wurtzite magnesium telluride (space group P6_3mc, no. 186), -3% uniaxial strain along [11-20] by r²SCAN0 → theoretical band gap Eg 4.3 eV [measured: unstrained MgTe (β, wurtzite, P63mc): band gap = 3.49 eV (direct)]
NbWCu2Al4 (space group C222, no. 21), P-4m2 order by DFT-PBEsol → theoretical band gap Eg 0.0 eV
Au2InAsSe4 (space group I-4, no. 82) by DFT-PBEsol → theoretical band gap Eg 0.2 eV
W2SeTe3 (space group Pm), +2.25% biaxial strain in the (001) plane by HSE06+D3(BJ) → theoretical band gap Eg 0.0 eV
HfTi7S8 (space group P-6m2, no. 187) by DFT-r2SCAN → theoretical band gap Eg 0.0 eV
CsKTl2Se4 (space group I4, no. 79) by DFT-PBEsol → theoretical band gap Eg 1.0 eV
GeSi5N8 (space group I-4, no. 82) by vdW-DF3-opt2 → theoretical band gap Eg 3.5 eV
SrCuSe2 (space group Cmcm, no. 63), +2.4% biaxial strain in the (001) plane by PBEsol+DMFT → theoretical band gap Eg 0.0 eV
Zr3NiGe2Si2 (space group Pmm2), at 5 GPa by DFT-r2SCAN → theoretical band gap Eg 0.0 eV
CsKTeF6 (space group P312, no. 149) by DFT-HSE06 → theoretical band gap Eg 5.4 eV
zinc indium selenide (space group R3m, no. 160), +2% biaxial strain in the (0001) plane by DFT (LDA) → theoretical band gap Eg 0.0 eV [measured: unstrained ZnIn2Se4 (thiogallate, I-4): band gap = 1.74 eV (300 K, indirect, optical)]
FePtAgCu (space group I-4m2, no. 119) by DFT-PBEsol → theoretical band gap Eg 0.0 eV
cubic SrTaO3 by DFT (LDA) → theoretical band gap Eg 0.0 eV
SrMgSn2Se4 (space group Cmmm) by DFT (LDA) → theoretical band gap Eg 0.0 eV
Pt5NiGe3 (space group Amm2, no. 38), at 12 GPa by DFT-PBEsol → theoretical band gap Eg 0.0 eV
SnZrO3 (space group P4mm) by WC → theoretical band gap Eg 1.3 eV
CsNa2AsO4 (space group I-42m, no. 121) by DD-RSH-CAM → theoretical band gap Eg 7.6 eV
TaSn2SSe5 (space group P3m1, no. 156) by DFT (LDA) → theoretical band gap Eg 0.0 eV
Ag2PdAuSn2 (space group P4/nmm), on the lattice of Cu2PdAuSn2 by DFT-HSE06 → theoretical band gap Eg 0.0 eV
Al5N2P2As (space group I-4m2) by DFT-PBEsol → theoretical band gap Eg 0.0 eV
CdGa2S2Se2 (space group P1) by evGW0@r²SCAN → theoretical band gap Eg 3.1 eV [measured: CdGa2S2Se2 (phase not stated): band gap = 2.67 eV (300 K, direct, absorption)]
ScFeC2 (space group Amm2), +1.6% biaxial strain in the (001) plane by DFT-HSE06 → theoretical band gap Eg 0.0 eV
UAuSb2 (space group P4/nmm, no. 129), +1% biaxial strain in the (001) plane by HSEsol → theoretical band gap Eg 0.0 eV
ZrTiB2 (space group P2_1/c, no. 14), on the lattice of TiVB2 by DFT-r2SCAN → theoretical band gap Eg 0.0 eV
AsAl4B3N8 (space group P3m1, no. 156) by N12-SX → theoretical band gap Eg 1.6 eV
PbSi5Ge6 (space group P3m1, no. 156) by HISS+SOC → theoretical band gap Eg 0.0 eV
cristobalite-type germanium dioxide (space group P4_12_12, no. 92), -1% uniaxial strain along [100] by DFT-HSE06 → theoretical band gap Eg 5.6 eV [measured: unstrained GeO2 (rutile, P42/mnm): band gap = 4.6 eV (single crystal, spectroscopic ellipsometry)]
Pd2AuMg (space group P4_2/mmc, no. 131) by rev-vdW-DF2 → theoretical band gap Eg 0.0 eV
Rb5AgO2Te (space group P4/mmm) by DFT-r2SCAN → theoretical band gap Eg 1.5 eV
C5H10N10O2 (space group P-1, no. 2) by HSE06+D3(BJ) → theoretical band gap Eg 4.8 eV
KCu2AsO4 (space group I222) by DFT-HSE06 → theoretical band gap Eg 1.9 eV
KMnVF6 (space group P312, no. 149) by SCAN → theoretical band gap Eg 1.2 eV